Computed values

We ran rVV10 on C10H8N2S2 (space group P21/c) and found that its lattice parameter a is 8.140 Å, its b-axis length is 6.459 Å, its c lattice constant is 9.574 Å, its theoretical density is 1.580 g/cc, its avg. NN distance rNN is 1.247 Å and its cell angle beta (conventional cell) is 113.1 °.
When Ca2V2Ni11Pd (space group I4/mmm) is calculated with r²SCAN, the lattice parameter a is 5.250 Å, the c lattice constant is 14.62 Å, the theoretical density is 7.697 g/cc, the avg. NN distance rNN is 2.497 Å, the minimum first-shell distance around V is 2.480 Å and the largest V–ligand distance in the first coordination shell is 2.625 Å.
We ran HSE06+D3 on HfSe3 (space group P21/m) and found that its lattice parameter a is 5.367 Å, its b-axis length is 3.709 Å, its c lattice constant is 9.605 Å, its theoretical density is 7.275 g/cc, its avg. NN distance rNN is 2.520 Å and its cell angle beta (conventional cell) is 97.34 °. As measured, it has a = 5.379 Å (295 K, powder X-ray diffraction, on the paper's own axes).
When CaZnSi (space group P63/mmc) ((0001) biaxial strain, ε = -0.75%) is calculated with r²SCAN, the lattice parameter a is 4.166 Å, the c lattice constant is 8.348 Å, the theoretical density is 3.535 g/cc, the avg. NN distance rNN is 2.665 Å, the minimum first-shell distance around Zn is 2.405 Å and the largest Zn–ligand distance in the first coordination shell is 2.405 Å.
We ran GGA-PBEsol on TiSSe (space group I212121) (uniaxial strain ε = -1% along [010]) and found that its lattice parameter a is 5.470 Å, its b-axis length is 5.449 Å, its c lattice constant is 10.20 Å, its theoretical density is 3.471 g/cc, its avg. NN distance rNN is 2.303 Å and its minimum first-shell distance around Ti is 2.262 Å.
We ran r²SCAN on Au7Cu (space group Fmmm) and found that its lattice parameter a is 5.791 Å, its b-axis length is 8.137 Å, its c lattice constant is 11.47 Å, its theoretical density is 17.73 g/cc and its avg. NN distance rNN is 2.802 Å.
We ran r²SCAN on SrCaMn8As4 (space group P2/m) (remark: doubtful: the cells may be in different spin or electronic states, so their differences needn't come from the stated change) and found that its lattice parameter a is 7.517 Å, its b-axis length is 4.143 Å, its c lattice constant is 8.309 Å, its theoretical density is 5.767 g/cc, its avg. NN distance rNN is 2.590 Å and its cell angle beta (conventional cell) is 105.3 °.
When PdCoNi2Si8 (space group R-3m) (P = 6 GPa) is calculated with r²SCAN, the lattice parameter a is 3.791 Å, the c lattice constant is 37.81 Å, the theoretical density is 5.373 g/cc, the avg. NN distance rNN is 2.280 Å and the average distance from the Pd site to its 8 nearest neighbors is 2.426 Å.
When MgCdScN (space group P2/m) is calculated with r²SCAN, the lattice parameter a is 5.768 Å, the b-axis length is 3.281 Å, the c lattice constant is 7.851 Å, the theoretical density is 4.499 g/cc and the avg. NN distance rNN is 2.395 Å.
When rutile (TiO2) is calculated with GGA-PBEsol, the lattice parameter a is 4.594 Å, the c lattice constant is 2.943 Å, the theoretical density is 4.270 g/cc and the avg. NN distance rNN is 1.944 Å. Experimentally, TiO2 (P42/mnm) has a = 4.594, c = 2.959 Å (rutile) and a density of 4.23 g/cm³ (rutile).
When C34H30N4S2 (space group P-1) is calculated with r²SCAN+D3(BJ), the lattice parameter a is 4.527 Å, the b-axis length is 9.112 Å, the c lattice constant is 16.89 Å, the theoretical density is 1.379 g/cc, the avg. NN distance rNN is 1.175 Å and the minimum first-shell distance around H is 1.080 Å.
We ran r²SCAN on In8As3Sb5 (space group R3m) and found that its lattice parameter a is 4.521 Å, its c lattice constant is 88.61 Å, its theoretical density is 5.564 g/cc and its avg. NN distance rNN is 2.735 Å.
When chalcopyrite CuInS2 is calculated with GGA-PBEsol, the lattice parameter a is 5.484 Å, the c lattice constant is 11.05 Å, the theoretical density is 4.845 g/cc, the avg. NN distance rNN is 2.334 Å, the minimum first-shell distance around Cu is 2.284 Å and the largest Cu–ligand distance in the first coordination shell is 2.284 Å. Measurements on it find a = 5.51 Å (chalcopyrite) and a density of 4.75 g/cm³ (chalcopyrite).
When W3MoSi8 (space group Cmmm) is calculated with r²SCAN, the lattice parameter a is 6.426 Å, the b-axis length is 15.61 Å, the c lattice constant is 3.210 Å, the theoretical density is 8.993 g/cc, the avg. NN distance rNN is 2.588 Å and the minimum first-shell distance around Si is 2.572 Å.
When TaNbAl6 (space group Cmmm) is calculated with r²SCAN, the lattice parameter a is 5.423 Å, the b-axis length is 16.27 Å, the c lattice constant is 8.541 Å, the theoretical density is 5.761 g/cc and the avg. NN distance rNN is 2.709 Å.
We ran r²SCAN on PbCd4Se5 (space group I4/mmm) and found that its lattice parameter a is 4.121 Å, its c lattice constant is 28.69 Å, its theoretical density is 7.171 g/cc and its avg. NN distance rNN is 2.815 Å.